Simulation summary

[DFT-r2SCAN] LaNiSbH2 (space group P63/mmc): calculated band gap = 0.00 eV
[r²SCAN+rVV10] Hf3Te4 (space group P63/m): calculated band gap = 0.00 eV
[DFT-HSE06] rhombohedral Cs1 Ni1 O9 P3 (space group R3): calculated band gap = 6.23 eV
[DFT-HSE06] triclinic C12H10Cu3I3N6 (space group P-1): calculated band gap = 2.64 eV
[DFT-HSE06] LiHgBr3 (space group Cmc21): calculated band gap = 2.89 eV
[DFT-HSE06] trigonal Mn1 Te2 (space group P-3m1): calculated band gap = 0.00 eV
[DFT-r2SCAN] Ca2Os2O7 (space group C2): calculated band gap = 0.37 eV [measured: Ca2Os2O7 (weberite, orthorhombic, Imma): band gap 0.24 eV (20 K, optical reflectance)]
[DFT-HSE06] rhombohedral As1 Cd1 Cs1 O4 (space group R-3): calculated band gap = 4.11 eV